Computed values

We ran SevenNet-l3i5 (machine-learned potential) on Ca2Ag3Ga (R-3m) and found that its atomic volume is 21.8 A^3/atom.
We ran GGA-PBEsol on Al4 In1 N2 P3 (R3m) (biaxial ε_∥ = +2%, (0001) plane) and found that its atomic volume is 17.7 A^3/atom.
We ran GGA-PBEsol on Co1 Fe5 Pd4 (Cmmm) and found that its atomic volume is 12.8 A^3/atom.
When TiNiAgAl (F-43m) is calculated with SevenNet-0 (machine-learned potential), the atomic volume is 15.2 A^3/atom.
When C₂₄H₁₂ (P2₁/c) (at a pressure of 2 GPa) is calculated with HSE06+D3(BJ), the atomic volume is 8.5 A^3/atom. In experiments on C24H12 (P21/c) at ambient pressure, the volume is 9.85 Å³/atom (diffraction).
When B1 InP (biaxial ε_∥ = -1.5%, (001) plane) is calculated with r2SCAN-L, the atomic volume is 20.4 A^3/atom. When unstrained InP (F-43m) is measured, the volume is 25.03 Å³/atom (diffraction).
We ran N12 on I2 K1 Tl1 (R3̄m) and found that its atomic volume is 44.6 A^3/atom.
We ran HISS+SOC on Al3 Ni1 Pt1 Rh1 (P4mm) (+2.4% uniaxial deformation along [110]) and found that its atomic volume is 13.1 A^3/atom.
We ran optB88-vdW on Au1 Pd2 Sn1 (P4/mmm) and found that its atomic volume is 17.3 A^3/atom.
We ran r²SCAN on Sc5AgS8 (F-43m) (-1% biaxial strain in the (111) plane) and found that its atomic volume is 21.9 A^3/atom.
When Al4 As2 Ga1 In1 P4 (Cm) is calculated with MACE-MPA-0 (machine-learned potential), the atomic volume is 22.5 A^3/atom.
We ran GGA-PBEsol on CsCl-type IrAl (at a pressure of 16 GPa) and found that its atomic volume is 12.6 A^3/atom.
We ran GGA-PBEsol on C1 Ca6 Mg2 N1 (P4/mmm) (at a pressure of 2 GPa) and found that its atomic volume is 24.3 A^3/atom.
When Au7 W1 (I4/mmm) is calculated with PET-OMat-S (machine-learned potential), the atomic volume is 17.7 A^3/atom.
We ran PET-OMat-S (machine-learned potential) on CoNi3Cu2 (P3m1) (-1.2% uniaxial strain along [11-20]) and found that its atomic volume is 11.0 A^3/atom.
We ran HSE06 on Al1 Fe1 Se4 Sr1 (P4/nbm) and found that its atomic volume is 27.2 A^3/atom.